Computed values

potassium antimonide (P63/mmc, hexagonal)
functional: DFT (LDA)
calculated lowest direct band-gap energy E_dir: 0.497 eV
lab value: band gap = 1.1 eV (hexagonal, n-type photocathode)

cadmium telluride
functional: PBE+D4
calculated lowest direct band-gap energy E_dir: 0.721 eV
lab value: band gap = 1.5 eV (single crystal, 300 K, photoacoustic absorption edge)

HfSiC2 (R3m, rhombohedral)
functional: DFT-r2SCAN
calculated lowest direct band-gap energy E_dir: 1.560 eV

GaBP2 (P3m1, trigonal)
functional: PBEsol+D3
calculated lowest direct band-gap energy E_dir: 1.064 eV

wurtzite AlN (P63mc), +4.5% biaxial strain in the (0001) plane, other dimensions held
functional: GW (G₀W₀@PBE)
calculated lowest direct band-gap energy E_dir: 4.722 eV
lab value: unstrained AlN (hexagonal, P63mc): band gap = 6.3 eV

CaAl2S4 (I-4)
functional: DFT-r2SCAN
calculated lowest direct band-gap energy E_dir: 4.664 eV
lab value: CaAl2S4 (Fddd): band gap = 4.63 eV (single crystal, 300 K, optical energy gap)

SrMg2N2 (P-3m1), -0.8% biaxial strain in the (0001) plane
functional: HSE06+D3(BJ)
calculated lowest direct band-gap energy E_dir: 3.019 eV

BPSe4 (I-4, tetragonal)
functional: DFT-PBE
calculated lowest direct band-gap energy E_dir: 1.312 eV

half-Heusler titanium cobalt antimonide, biaxial ε∥ = +2.4%, (001) plane
functional: DFT-HSE06
calculated lowest direct band-gap energy E_dir: 2.372 eV

cesium peroxide (Immm, orthorhombic), biaxial ε∥ = -1.2%, (001) plane
functional: BLYP+D3
calculated lowest direct band-gap energy E_dir: 1.951 eV

BiMgK (P4/nmm, tetragonal)
functional: MS2
calculated lowest direct band-gap energy E_dir: 0.542 eV
lab value: band gap = 0.02 eV (single crystal, 5.2 K, scanning tunnelling spectroscopy)

vacancy-ordered double perovskite rubidium hexachlorotitanate
functional: r2SCANh
calculated lowest direct band-gap energy E_dir: 3.288 eV

ordered CdS0.5Se0.5 (P-4m2, tetragonal)
functional: HSE06@PBE
calculated lowest direct band-gap energy E_dir: 1.632 eV

tetragonal germanium dioxide, input structure in space group 58, Pnnm
functional: DFT-HSE06
calculated lowest direct band-gap energy E_dir: 3.559 eV
lab value: band gap = 4.68 eV (rutile, 10 K, optical absorption)

antifluorite sodium selenide, at a pressure of 2 GPa
functional: GW (G₀W₀@PBEsol)
calculated lowest direct band-gap energy E_dir: 3.892 eV

CaBe2As2 (P-3m1)
functional: HSE06@PBE
calculated lowest direct band-gap energy E_dir: 2.275 eV

sodium chloride, +0.8% strain applied along the [110] axis
functional: GW (G₀W₀@PBE)
calculated lowest direct band-gap energy E_dir: 8.034 eV
lab value: unstrained NaCl (Fm-3m): band gap = 8.8 eV (single crystal, approximate, from Wannier-Mott exciton series limit)

rubidium antimonide (P63/mmc, hexagonal), at the lattice parameters of K3Sb
functional: HSE06@PBE
calculated lowest direct band-gap energy E_dir: 1.041 eV
lab value: Rb3Sb (cubic, Li3Bi type, Fm-3m): band gap = 1.0 eV (p-type)

zinc aluminate spinel
functional: optB88-vdW
calculated lowest direct band-gap energy E_dir: 4.262 eV

cubic calcium fluoride, biaxial ε∥ = -1%, (001) plane
functional: GW (G₀W₀@PBE)
calculated lowest direct band-gap energy E_dir: 10.95 eV
lab value: unstrained CaF2 (fluorite, Fm-3m): smallest direct gap = 11.7 eV (single crystal, Γ15-Γ1 interband transition, above exciton peak, reflection spectra)

frankdicksonite (barium fluoride)
functional: PBE+D3
calculated lowest direct band-gap energy E_dir: 6.680 eV
lab value: smallest direct gap = 11.0 eV (far-UV reflectance)

calcium oxide, biaxially strained by +3.6% in the (001) plane, cell otherwise fixed
functional: DFT-HSE06
calculated lowest direct band-gap energy E_dir: 5.653 eV
lab value: unstrained CaO (NaCl structure, Fm-3m): smallest direct gap = 6.88 eV (2 K, at X)

indium phosphide, biaxially strained by +1.5% in the (111) plane, cell otherwise fixed
functional: HSE06@PBE
calculated lowest direct band-gap energy E_dir: 1.071 eV
lab value: unstrained InP (zincblende, F-43m): band gap = 1.34 eV (298 K, direct)

AlGaO3 (R3m, rhombohedral), biaxial ε∥ = +1%, (0001) plane
functional: HSE06@PBE
calculated lowest direct band-gap energy E_dir: 3.622 eV
lab value: AlGaO3 (alloy, R-3c): band gap = 6.45 eV (film, XPS energy-loss onset)